{"compound": "Ba2CoLa2O12Te2", "space_group": "R-3", "method": "r2SCAN", "highest spin moment of any atom [Bohr magnetons]": 2.634, "lab value": "ordered moment = 0.63 μB (for Co, 1.6 K, powder neutron diffraction)"}